Simulation summary

rock-salt CsF in Fm-3m, +1.5% biaxial strain in the (001) plane by vdW-DF2 -> average electron effective mass 0.41 m₀
NbMnFeSn in No. 216 by DFT-r2SCAN -> average electron effective mass 0.36 m₀
Fr2CaH4 in No. 139 by SOGGA -> average electron effective mass 0.49 m₀
ordered Na0.5Li1.5SrS2 in No. 8 by DFT (LDA) (remark: doubtful) -> average electron effective mass 0.65 m₀
CsLiHgS2 in I-4m2 by DFT-r2SCAN -> average electron effective mass 0.25 m₀
InSb2O4Br in No. 123 by DFT-HSE06 -> average electron effective mass 0.26 m₀
Cs4AuIBrCl in No. 10 by DFT-PBEsol (remark: doubtful) -> average electron effective mass 0.64 m₀
Ag2ZnTiS4 in No. 82 by DFT-HSE06 -> average electron effective mass 0.78 m₀
ordered Hg0.5Mg0.5Se0.75Te0.25 in No. 115 by TASK -> average electron effective mass 0.16 m₀
ordered LiTaSe0.5S1.5 in No. 156 by optB88-vdW -> average electron effective mass 0.50 m₀
KBaBO3 in No. 12 by OFR2 -> average electron effective mass 0.60 m₀
ordered LiGa0.5Al0.5O2 in No. 82 by r2SCAN+D3(BJ) -> average electron effective mass 0.46 m₀
InAl2PAs2 in No. 119 by MS2 -> average electron effective mass 0.34 m₀
Rb2NaLuF6 in No. 87 by DFT-r2SCAN -> average electron effective mass 0.50 m₀
CaZnAsH in No. 166 by DFT (LDA) -> average electron effective mass 0.47 m₀
BaSrZn2O2S2 in P3m1 by DFT-r2SCAN -> average electron effective mass 0.27 m₀
potassium azide (KN3) in No. 166 by DFT (LDA) -> average electron effective mass 1.03 m₀
LuCuO2 in No. 166 by MS0 -> average electron effective mass 0.67 m₀
LiHgBiF6 in No. 143 by DFT-r2SCAN -> average electron effective mass 1.73 m₀
MgAlInS4 in P222 by vdW-DF -> average electron effective mass 0.25 m₀
LiSrBi in P63/mmc by DFT-PBEsol -> average electron effective mass 0.33 m₀
Be2TeO in No. 8 by DFT-r2SCAN -> average electron effective mass 0.84 m₀
Zn2SCl2 in P-3m1 by rVV10 -> average electron effective mass 0.34 m₀
CuAu-type InCuS2 by MS1 (remark: doubtful: the gap is so narrow that the bands may be inverted) -> average electron effective mass 0.06 m₀ [experiment: InCuS2 (I-42d): electron mass 0.16 m_e]